First-principles data

Calculations on Bi3Se3O (space group P6_3/m, No. 176) with PBEsol yield a mean atomic volume of 27.7 Å³/atom.

With MACE-MPA-0 (machine-learned potential), we obtain for AuCuAgIn4 (space group P1, No. 1) a mean atomic volume of 22.2 Å³/atom.

Calculations on Ti4MoWCr6 (space group I4/mmm, No. 139) with PBEsol yield a mean atomic volume of 13.4 Å³/atom.

Calculations on La6IrSn2 (space group P-62m, No. 189) with r2SCAN yield a mean atomic volume of 31.6 Å³/atom.

With MACE-MPA-0 (machine-learned potential), we obtain for Ti2Fe (space group I4/mmm) a mean atomic volume of 14.3 Å³/atom.

With r2SCAN, we obtain for V2Se3 (space group Cm, No. 8) a mean atomic volume of 19.0 Å³/atom.

With PBEsol, we obtain for SeO3 (space group R-3c, No. 167) a mean atomic volume of 9.7 Å³/atom. In experiments on SeO3 (P-421c), the volume is 15.32 Å³/atom (diffraction).

Calculations on cubic perovskite LaAlO3 with MACE-MPA-0 (machine-learned potential) yield a mean atomic volume of 11.1 Å³/atom. In the lab, it shows a volume of 11.11 Å³/atom (diffraction).

With HSE12s, we obtain for HfZrIr2W2 (space group Imm2, No. 44) a mean atomic volume of 17.3 Å³/atom.

With SevenNet-l3i5 (machine-learned potential), we obtain for Li2ZnSiS4 (space group C2) a mean atomic volume of 19.8 Å³/atom.

With r2SCAN, we obtain for Cd2SnSiAs4 (space group I-4, No. 82) a mean atomic volume of 26.1 Å³/atom.

Calculations on Y3Ga2SnGe (space group Cm, No. 8) with HSEsol yield a mean atomic volume of 22.7 Å³/atom.

With r2SCAN, we obtain for HfZr3W4Ag4 (space group I4mm, No. 107) a mean atomic volume of 18.2 Å³/atom.

With HSE06, we obtain for InGa3P2Sb2 (space group P-4m2, No. 115) a mean atomic volume of 25.8 Å³/atom.

With WC, we obtain for Sc3Zn4SnSi (space group P-6, No. 174) a mean atomic volume of 17.1 Å³/atom.

With PET-MAD-S 1.6 (machine-learned potential), we obtain for NaMg2AlS4 (space group I-42m, No. 121) a mean atomic volume of 22.8 Å³/atom.